DFT results

WSc6O12 (R-3), [1-100] axis strained uniaxially by -2% by TASK -> theoretical smallest direct gap 4.283 eV
CdTiO3 (Pna21), -2.25% biaxial strain in the (010) plane by DFT (PBEsol) -> theoretical smallest direct gap 2.227 eV; vs measured: unstrained CdTiO3 (Pnma): band gap = 2.8 eV (powder, diffuse reflectance)
Mg3STe2 (Imm2) by DFT (r2SCAN) -> theoretical smallest direct gap 2.706 eV
V2CaBaO7 (C2) by r²SCANh -> theoretical smallest direct gap 4.819 eV